Computed values

At the PBEsol level, Ta at the Zr position (Ta_{Zr}) (next to 3 N) in Al2Zr4CN (space group P-3m1) (on 1 of 16 sublattice sites) shows a density of states within about 0.4 eV of the Fermi level of 0.388 states/eV per atom.

At the r2SCAN level, AuInSn2 (space group P4mm) shows a density of states within about 0.4 eV of the Fermi level of 0.448 states/eV per atom.

According to RPBE, Al at the Co position (Al_{Co}) (site 2 of 3) in Co5Fe (space group P-6m2) (doped with 20% aluminum) has a density of states within about 0.4 eV of the Fermi level of 1.066 states/eV per atom, a spin polarisation near the Fermi level of -56.24 %, a net spin moment of the cell of 8.522 μB and a largest spin moment on one atom of 2.632 μB.

According to LDA, Hf substituting for Zr in ZrN (space group P63/mmc) (25% Hf) has a density of states within about 0.4 eV of the Fermi level of 0.288 states/eV per atom.

According to AM05, FeCo2Ni (space group P4/mmm) has a density of states within about 0.4 eV of the Fermi level of 1.048 states/eV per atom, a spin polarisation near the Fermi level of -36.74 % and a largest spin moment on one atom of 2.558 μB.

According to TPSS, NiCoSr2O5 (space group P4/mmm) has a density of states within about 0.4 eV of the Fermi level of 0.620 states/eV per atom, a spin polarisation near the Fermi level of -74.81 % and a largest spin moment on one atom of 2.276 μB.

At the PBEsol level, a neutral native Nb interstitial (Nb_{i}) in NbZrHf2O8 (space group Amm2) (24-atom supercell) (remark: doubtful) shows a density of states within about 0.4 eV of the Fermi level of 0.371 states/eV per atom.

At the LDA level, WRe2O9 (space group P-3m1) shows a density of states within about 0.4 eV of the Fermi level of 0.184 states/eV per atom and an energy of mixing from ReO3 and WO3 in the Pm-3m structure of -4.397 meV/atom.

At the r2SCAN level, Mg substituting for Ti in TiB (space group Pnma) (1 in 16) shows a density of states within about 0.4 eV of the Fermi level of 0.477 states/eV per atom.

At the GFN1-xTB (tight binding) level, Sb at the Mo position (Sb_{Mo}) in MoNbS2Se2 (space group P-6m2) (on 1 of 4 sublattice sites) (remark: doubtful: it relaxed to a cell whose proportions differ from the given one's by over 8%) shows a density of states within about 0.4 eV of the Fermi level of 0.761 states/eV per atom.

At the r2SCAN level, Li2MgAg4Zn (space group C2/m) shows a density of states within about 0.4 eV of the Fermi level of 0.288 states/eV per atom.

At the PBE level, Pb3K2P (space group R-3m) (remark: doubtful) shows a density of states within about 0.4 eV of the Fermi level of 0.433 states/eV per atom.

According to PBEsol, HfMoCN (space group P3m1) has a density of states within about 0.4 eV of the Fermi level of 0.352 states/eV per atom.

According to r2SCAN, NiIrSi2 (space group Pmn21) has a density of states within about 0.4 eV of the Fermi level of 0.186 states/eV per atom.

According to PBE, Ga4Sb3As (space group P-43m) has a density of states within about 0.4 eV of the Fermi level of 0.045 states/eV per atom, a shear modulus (Hill average) of 30.98 GPa, a Young's modulus (Hill average) of 76.55 GPa, an energy of mixing from GaSb and GaAs in the F-43m structure of 21.00 meV/atom, a Poisson's ratio (Hill average) of 0.235 and a Vickers hardness (empirical estimate) of 4.678 GPa.

According to LDA, Cu2NiCo5 (space group P2/m) has a density of states within about 0.4 eV of the Fermi level of 1.116 states/eV per atom, a spin polarisation near the Fermi level of -53.84 % and a largest spin moment on one atom of 1.593 μB.

At the PBEsol level, W3VGe2Si6 (space group C2/m) shows a density of states within about 0.4 eV of the Fermi level of 0.256 states/eV per atom.

At the PBEsol level, In2NAs (space group P3m1) shows a density of states within about 0.4 eV of the Fermi level of 0.185 states/eV per atom.

According to PW91, Co (space group Fm-3m) has a density of states within about 0.4 eV of the Fermi level of 1.071 states/eV per atom, a spin polarisation near the Fermi level of -72.59 % and a largest spin moment on one atom of 1.666 μB. In experiments on Co (cubic close-packed (fcc), nanocrystalline, Fm-3m), the ordered moment is 1.8 μB (film, 21.6 nm, for Co, 300 K, SQUID magnetometry).

At the PBE level, RhRu (space group R-3m) shows a density of states within about 0.4 eV of the Fermi level of 1.079 states/eV per atom.

According to PBEsol, Al6NbTi (space group C2/m) has a density of states within about 0.4 eV of the Fermi level of 0.318 states/eV per atom.

At the r2SCAN level, Cr at the vanadium position (Cr_{V}) in VNb2ScB4 (space group Amm2) (on 1 of 4 sublattice sites) shows a density of states within about 0.4 eV of the Fermi level of 0.422 states/eV per atom.

According to PBEsol, Bi substituting for Sn in Zr4CdSnC2 (space group P-6m2) (1 in 4) has a density of states within about 0.4 eV of the Fermi level of 0.476 states/eV per atom.

At the rev-vdW-DF2 level, Ti substituting for Nb in AlB2-type NbB2 (space group P6/mmm) (under +1.2% of biaxial strain in the (0001) plane, 1 in 8) shows a density of states within about 0.4 eV of the Fermi level of 0.310 states/eV per atom.

According to PBEsol, W at the Mo position (W_{Mo}) (site 2 of 2) in δ3-MoN (doped with 12.5% tungsten) has a density of states within about 0.4 eV of the Fermi level of 0.404 states/eV per atom.

According to rSCAN, Sb at the S position (Sb_{S}) (site 3 of 6) in WTaS3Se (space group P3m1) (doped with 16.7% antimony) has a density of states within about 0.4 eV of the Fermi level of 0.285 states/eV per atom.

At the GFN1-xTB (tight binding) level, neutral antisite S on the Se sublattice (S_{Se}) (next to 3 W) in W3NbS5Se3 (space group Cm) (24-atom supercell) shows a density of states within about 0.4 eV of the Fermi level of 0.298 states/eV per atom.

At the PBE level, As substituting for Si in SiGe (space group Iba2) (6.25% As) shows a density of states within about 0.4 eV of the Fermi level of 0.209 states/eV per atom.

According to r2SCAN+SOC, a neutral W-on-Mo antisite in WMo2TaN4 (space group P-6m2) (32-atom cell) has a density of states within about 0.4 eV of the Fermi level of 0.312 states/eV per atom.

At the PBE level, Se at the P position (Se_{P}) in Ru2PSb (space group Pmn21) (doped with 12.5% selenium) (remark: doubtful: the average over energy may be far from the value at the Fermi level itself, and can even change the other way) shows a density of states within about 0.4 eV of the Fermi level of 0.614 states/eV per atom.

According to TPSS, W2HfGeO8 (space group Immm) has a density of states within about 0.4 eV of the Fermi level of 0.301 states/eV per atom.

At the PBEsol level, As at the Si position (As_{Si}) in fluorite-type CoSi2 (on 1 of 16 sublattice sites) shows a density of states within about 0.4 eV of the Fermi level of 0.316 states/eV per atom.